Crystal  Symmetry  System  Method  Theoretical band gap [eV]  observed
ordered Ba0.5Sr0.5HfO3  P4/mmm  -  HSE06@PBE  5.40  -
LiAlO2  R-3m  -  GW (G₀W₀@PBE)  6.01  -
Ta2WGe6  C222  uniaxially strained by -4.5% along [100]  rSCAN  0.00  -
Na2GeO3 (sodium germanate)  Cmc2_1  biaxially strained by +0.75% in the (001) plane  HSE06@PBE  4.80  -
CsNaTe  P4/nmm  at the lattice parameters of CsNaSe  GW (G₀W₀@PBE)  3.55  -
LuGaO3  C2/m  -  HSE06@PBE  4.91  -
double perovskite barium ferromolybdate  Fm-3m  under an applied pressure of 4 GPa  HSE  0.00  -
ordered Hg0.25Zn0.75S  P-4m2  biaxially strained by -2.4% in the (001) plane  HSE06@PBE  2.24  -
ZrPtSe4  P-3m1  -3% strain along [11-20], no Poisson relaxation  DFT-LDA  0.00  -
Zn6S5Se  P3m1  biaxially strained by +0.75% in the (0001) plane  GGA-PBEsol  1.55  -
NbOI2 (niobium oxide diiodide)  C2  -3% strain along [001], no Poisson relaxation  PBE+D3(BJ)  0.80  NbOI2 (C2): optical gap 1.74 eV (nanostructure, 100 nm, optical absorption)
Pb2SSe  Pmmn  on the lattice of Sn2SSe  B3PW91  1.15  unstrained PbS0.5Se0.5 (alloy, Fm-3m): band gap 0.33 eV (300 K)
Mn2OSe  R-3m  under an applied pressure of 5 GPa  GGA-PBEsol  0.00  -
BiSbSeTe2  R3m  uniaxially strained by +2.4% along [0001]  GW (G₀W₀@PBEsol)  0.18  -
ZrNb2MoN4  P-3m1  -  GGA-PBEsol  0.00  -
CoAl2  P-3m1  under an applied pressure of 4 GPa  GGA-PBEsol  0.00  -
SrPbF4  P4/mmm  at the lattice parameters of SrCaF4  DFT-LDA  3.91  -
ordered Ge0.25Si0.75O2  P3  -  GGA-PBEsol  4.70  -
AuInSe2  P-4m2  -  PBEsol0  0.00  -
ScGe2SbTe5  P3m1  +1.5% [11-20]/[0001] shear strain  rev-vdW-DF2  0.40  -
LiSbTi2S6  R3  uniaxially strained by +1.5% along [0001]  PBE0  1.81  -
ZrSn4S10  P-3m1  biaxially strained by +1.6% in the (0001) plane  HSE06@PBE  1.81  -
NaTaN2  R-3m  -  GW (G₀W₀@PBE)  1.99  -
3R-ScAgO2  -  -  r²SCAN  2.52  optical gap 3.8 eV (powder, diffuse reflectance)